Compound	Space group	Case	Theory	Remark	Result	expt.
Pt1 Se8 Sn3	P2/m	-	PBE+D3(BJ)	-	computed gap between filled and empty levels 0.000 eV	-
wurtzite CdTe	P63mc	(11-20) surface, 11.5 Å film	PBEsol	-	surface energy 0.24 J/m²	-
Co4 Ga1 Mn2 Tl1	R-3m	substitutional iron on the manganese site, substitution level 1/8	SevenNet-l3i5 (machine-learned potential)	-	substitution energy 0.21 eV	-
C2 Si1 Ta1	P3m1	neutral carbon monovacancy (site 6 of 6), calculated in a cell of 36 atoms	rVV10	-	density of states within about 0.4 eV of the Fermi level 0.342 states/eV per atom	-
ordered Mg0.25Zn0.75O	I-42m	substitutional aluminum on the zinc site (site 2 of 2), substitution level 1/12	PBE	-	computed widest gap near the Fermi level 1.266 eV; computed gap between filled and empty levels 0.000 eV	Mg0.25Zn0.75O (alloy, wurtzite, P63mc): band gap = 3.8 eV (film, 300 K, optical absorption)
Ga1 In2 Sb3	Imm2	(010) surface, thickness t = 6.8 Å	PBEsol	-	surface energy 0.51 J/m²	-
B1 N1	P-6m2	two-dimensional (2D) nanosheet, 2 layers thick	rev-vdW-DF2	-	hole mass (harmonic mean over directions) 1.310 m_e	-
Se	P3121	neutral oxygen interstitial defect, calculated in a cell of 27 atoms	PBE+D3(BJ)	-	largest shift of a host atom 0.478 Å	-
ordered Hf0.25Zr0.75O2	Pmm2	substitutional titanium on the zirconium site (site 2 of 2), substitution level 1/6	r2SCAN	-	substitution energy 1.48 eV	-
ScCu3In2O6	C2/m	neutral H interstitial, 36-atom cell, from the pure elements	PBE	doubtful: it includes the strain energy of another functional's geometry	defect formation energy 0.77 eV	-
Ge1 N4 Si2	P21/m	-	PET-OMat-S+D3(BJ) (machine-learned potential)	-	energy of formation -0.91 eV per atom	-
CaAu2Cd	Fm-3m	(110) surface, 4.9 Å film	AM05	doubtful	work function 2.85 eV	-